Computed values

DFT (r2SCAN) run on LaAu4Cd2 (space group #139) finished: electric field gradient Vzz at Au = 10.2 ×10²¹ V/m², ηQ(Au) = 0.03
r2SCAN+rVV10 run on RbFe2AuI8 (space group #12), 197Au Mössbauer effect finished: Au quadrupole splitting = -1.74 mm/s, electric field gradient Vzz at Au = -16.0 ×10²¹ V/m², ηQ(Au) = 0.41
DFT (r2SCAN) run on film of a-Ti0.8La0.2O1.9 on GaN (remark: a learned potential made the glass) finished: insulator density = 4.025 g cm⁻³, ε∞ of the gate dielectric = 4.558
DFT (r2SCAN) run on CeTcIrSi2 (space group #119) finished: electric field gradient Vzz at Ir = 16.6 ×10²¹ V/m², ηQ(Ir) = 0.00
r2SCAN+rVV10 run on Ba2Ni2In (space group #12) finished: average volume per atom = 31.6 Å3/atom
r2SCAN+rVV10 run on Sn(100) on LiF(001) (rock salt structure) finished: vertical distance across the interface = 3.31 Å
revPBE run on C15 HfV2 (space group #227) finished: elastic constant C33 = 138 GPa, elastic constant C44 = 7.7 GPa, elastic constant C66 = 7.7 GPa [measured: C44 17 GPa (200 K, sound velocity)]
DFT (r2SCAN) run on Ti4CuAu (space group P4/mmm) finished: electric field gradient Vzz at Au = -17.2 ×10²¹ V/m², ηQ(Au) = 0.00
DFT (r2SCAN) run on MgRu2O6 (space group #150) finished: Mg RMS displacement per axis at 298 K = 0.066 Å, Ru RMS displacement per axis at 298 K = 0.048 Å, O RMS displacement per axis at 298 K = 0.066 Å
DFT (r2SCAN) run on Mg2Ir3PtSn4 (space group P-4m2) finished: electric field gradient Vzz at Pt = 22.8 ×10²¹ V/m², ηQ(Pt) = 0.00
r2SCAN with spin–orbit coupling run on Sc2GeS4 (space group #62) finished: thermopower S (undoped, a direction, 600 K) = -705 uV/K, Seebeck coefficient Sb of the undoped material at 600 K = 200 uV/K, Seebeck coefficient Sb of the undoped material at 900 K = 30 uV/K
DFT (r2SCAN) run on beta-pyrochlore KOs2O6 finished: Os quadrupolar coupling magnitude = 153 MHz, highest nuclear quadrupole resonance frequency of osmium = 77.2 MHz
r2SCAN with spin–orbit coupling run on FeCo5Pt6 (space group #71) finished: Fe orbital moment for magnetization along the b axis = 0.065 μB, orbital moment of Fe for c-axis magnetisation = 0.077 μB
DFT (r2SCAN) run on La4RhAgAu2 (space group #166), 197Au Mössbauer effect finished: Au quadrupole splitting = 0.47 mm/s, electric field gradient Vzz at Au = 4.41 ×10²¹ V/m², ηQ(Au) = 0.00
hybrid DFT (HSE06) run on antiperovskite Sm3AlC finished: thermoelectric power of the undoped crystal at 300 K = 3 uV/K, thermoelectric power of the undoped crystal at 600 K = 20 uV/K, thermoelectric power of the undoped crystal at 900 K = 25 uV/K
r2SCAN with spin–orbit coupling run on LaCo2SnSb (space group P4/nmm) finished: magnetic anisotropy energy density = -0.13 MJ/m³, magnetic anisotropy ΔE = -0.080 meV per magnetic atom
r2SCAN+U shifted to the HSE06 gap run on FeSc2VO6 (space group #1) finished: 589 nm refractive index = 2.00, α_dir(589 nm) = 7.8 per μm
r2SCAN with spin–orbit coupling run on Co4Ir5 (space group #71) finished: Co orbital moment for magnetization along the b axis = 0.069 μB
r2SCAN with HSE06 band edges run on Na3Cd2AsO6 (space group #12), vanadium dopant on a Cd site finished: classical NMP barrier (e⁻ capture, initial charge state +2) = 0.07 eV
r2SCAN+rVV10 with HSE06 band edges run on monolayer Bi2Se3 on TaS2 (remark: this method failed a lab check: a barrier's change between two contacts, against spectra) finished: Ec − EF at the interface = 0.364 eV, EF − Ev at the interface = 0.408 eV
r2SCAN+rVV10 run on TlAg2AuBr8 (space group #2), 197Au Mössbauer effect finished: Au quadrupole splitting = -0.57 mm/s, electric field gradient Vzz at Au = -5.24 ×10²¹ V/m², ηQ(Au) = 0.41
DFT (r2SCAN) run on AgPd2AuO4 (space group #10), 197Au Mössbauer effect finished: Au quadrupole splitting = -2.91 mm/s, electric field gradient Vzz at Au = -26.8 ×10²¹ V/m², ηQ(Au) = 0.36
r2SCAN with HSE06 band edges run on Al4SiO8 (space group #12), Al self-interstitial, optimal growth conditions for forming the defect finished: formation energy (EF = Eg/2) = 2.72 eV
r2SCAN with spin–orbit coupling run on Eu2H3I (space group P-3m1) finished: orbital moment of Eu for c-axis magnetisation = -0.038 μB, orbital moment of I for c-axis magnetisation = 0.003 μB, μ_orb of I (spins ∥ a) = 0.003 μB